L12 Pt3In was studied in optB88-vdW, where its volume equals 16.8 Å³ per atom. Measurements on it find a volume of 15.86 Å³/atom (diffraction). BaMoF6 (space group R-3) was studied in optB88-vdW, where its magnetic moment equals 0.25 μB per atom. Within r2SCAN meta-GGA, Hf2GaC (space group P63/mmc) is found to have a volume of 16.2 Å³ per atom. K2SrSnS4 (space group I-42m) was studied in AFQMC, where its cohesive energy equals 3.786 eV/atom. Within r2SCAN meta-GGA, Al5P4Sb (space group R3m) is found to have a lattice constant a of 3.963 Å, a lattice constant c of 48.75 Å, a density of 2.860 g/cm³, a mean distance to the nearest neighbour of 2.392 Å, a shortest distance from Sb to its first shell of neighbours of 2.552 Å and a longest distance from Sb to its first shell of neighbours of 2.650 Å. ScTi2PdN (space group I4/mcm) was studied in DFT (PBEsol) (remark: without LO-TO splitting), where its highest zone-center phonon equals 565 cm⁻¹. La2PtS (space group R-3m) was studied in DFT (PBEsol), where its elastic constant C13 equals 59.16 GPa, its elastic constant C33 equals 126.4 GPa, its elastic constant C44 equals 22.93 GPa, its Poisson's ratio (Hill average) equals 0.340, its longitudinal speed of sound in a polycrystal equals 3.711 km/s and its transverse speed of sound in a polycrystal equals 1.826 km/s. CaTlSeCl (space group R3m) was studied in HSE06 hybrid DFT, where its calculated band gap equals 3.12 eV. BaSi2 (space group P6/mmm) (-1% uniaxial strain along [11-20]) was studied in DFT (PBEsol), where its lowest optical phonon at the zone centre (negative if imaginary) equals -82.59 cm⁻¹. Li2Ba2ZrS5 (space group C2/m) was studied in DFT (PBEsol) (remark: without LO-TO splitting), where its highest zone-center phonon equals 458 cm⁻¹. Within HSE06 hybrid DFT, NbTaAl (space group Imma) is found to have a volume of 17.5 Å³ per atom. Within SCAN, CdSe (space group I4/m) is found to have a calculated smallest direct gap of 1.105 eV. Experimentally, CdSe (wurtzite, P63mc) has a band gap of 1.75 eV (300 K). La3Zn2 (space group Immm) was studied in HSE06 hybrid DFT, where its calculated band gap equals 0.00 eV. Al4NPSbAs (space group I-4) was studied in DFT (PBEsol), where its volume equals 19.4 Å³ per atom. Within DFT (PBEsol), Ta3Nb5Au2 (space group Amm2) (at 2 GPa) is found to have a density of states within about 0.2 eV of the Fermi level of 0.905 states/eV per atom. Within r2SCAN meta-GGA, HgZnS2 (space group Pna21) (-1% biaxial strain in the (001) plane) is found to have a volume of 22.2 Å³ per atom. Within r2SCAN meta-GGA, Pt6SiGe3 (space group C2/m) is found to have a shortest distance from Ge to its first shell of neighbours of 2.552 Å and a longest distance from Ge to its first shell of neighbours of 2.625 Å. CaZr2Ir2 (space group I4/mmm) (+3% biaxial strain in the (001) plane) was studied in r2SCAN meta-GGA, where its strain normal to the (001) plane equals -3.209 %. Within DFT-LDA, Ba2IrO4 (space group I4/mmm) (-0.5% biaxial strain in the (110) plane) is found to have a density of states within about 0.2 eV of the Fermi level of 0.534 states/eV per atom. Within rev-vdW-DF2, Ti4GeSi7 (space group P4mm) (on the lattice of W4GeSi7) is found to have a calculated band gap of 0.00 eV. Na2HgSiS4 (space group I-42m) was studied in HISS, where its volume equals 24.0 Å³ per atom. Au4Zn3 (space group I4/mmm) was studied in r2SCAN meta-GGA, where its density equals 14.35 g/cm³, its mean distance to the nearest neighbour equals 2.694 Å, its lattice constant a equals 3.394 Å, its lattice constant c equals 19.77 Å and its mean distance from the Zn site to its 10 nearest neighbours equals 2.769 Å. K3RbAu2P2 (space group Pm) was studied in DFT (PBEsol) (remark: doubtful), where its mean electronic relative permittivity equals 7.065 and its long-wavelength refractive index (mean over directions) equals 2.658. CdZn4Se4Te (space group R3m) (-1.6% biaxial strain in the (11-20) plane) was studied in HSE06 hybrid DFT, where its calculated smallest direct gap equals 0.677 eV, its energy relative to the unstrained cell equals 4.313 meV/atom and its mean in-plane stress, positive in tension equals -1.710 GPa. HfWTi2Si4 (space group Pmm2) was studied in DFT (PBEsol), where its elastic Debye temperature equals 411.5 K. Within HSE12, L10 TaIr is found to have a calculated band gap of 0.00 eV. Within DFT (PBEsol), MgZnIn4O8 (space group R3m) (remark: doubtful) is found to have a mean electronic relative permittivity of 4.695, a mean lattice thermal conductivity at 300 K of 14.00 W/(m K), a lattice thermal conductivity across the c axis at 300 K of 14.71 W/(m K), a lattice thermal conductivity along the c axis at 300 K of 12.57 W/(m K), a mean lattice thermal conductivity at 300 K with a single isotope of each element of 14.06 W/(m K) and a long-wavelength refractive index (mean over directions) of 2.167. Mn3Ga2Al (space group Cmmm) (+3% shear strain between [010] and [001]) was studied in HSE06 hybrid DFT (remark: doubtful), where its energy relative to the unstrained cell equals 1.922 meV/atom and its shear stress equals 1.194 GPa. Within MACE-MPA-0 (machine-learned potential), BaBiSbO6 (space group P312) is found to have a volume of 17.5 Å³ per atom. Hf3Zn2In (space group P4/mmm) (+0.5% uniaxial strain along [001]) was studied in HSE06 hybrid DFT, where its volume equals 19.3 Å³ per atom. Au2Ga2S3Se (space group C2) was studied in HSE06 hybrid DFT, where its volume equals 22.1 Å³ per atom. Y3CuGa2Al3 (space group P-62m) was studied in HSE06 hybrid DFT, where its calculated band gap equals 0.00 eV.